DFT results

Rb2HgO2(110) surface in I4/mmm, 5.8 Å film
functional: r2SCAN+D4
ionization potential (IP): 3.79 eV

ordered In0.5Al0.5I2 in P21/m, neutral iodine vacancy (site 1 of 6), 24-atom cell
functional: HSE
calculated maximum bandgap in the neighbourhood of the Fermi energy: 1.237 eV
calculated energy separation between the highest filled and lowest empty states: 1.237 eV
M_tot per cell: 1 μ_B
largest single-site spin moment (m_max): 0.137 μ_B

Sc2IrCu in P4/mmm, neutral scandium vacancy, 32-atom cell, from the pure elements
functional: r²SCAN
formation enthalpy: 3.27 eV

Cd3BPO7 in Cm
functional: r²SCAN
remark: doubtful
harmonic average of the effective mass of holes over crystal directions: 1.899 m_e

Cu2HgSnS4 in I-42m
functional: HISS
calculated maximum bandgap in the neighbourhood of the Fermi energy: 1.387 eV
calculated energy separation between the highest filled and lowest empty states: 1.387 eV
observed: band gap 0.9 eV (powder, diffuse reflectance)

FeCoNi3(110) surface in I4mm, 5.2 Å film
functional: r2SCAN+rVV10
E_surf: 2.83 J m-2

YScO3(001) surface in Pnma, 10.8 Å film
functional: TM
remark: doubtful: it includes the strain energy of another functional's geometry
E_surf: 1.63 J m-2

SrGeSe3 in C2/m
functional: GGA-PBEsol
polycrystalline transverse sound velocity: 1.755 km/s
elastic-constant Debye temperature T_D: 194.4 K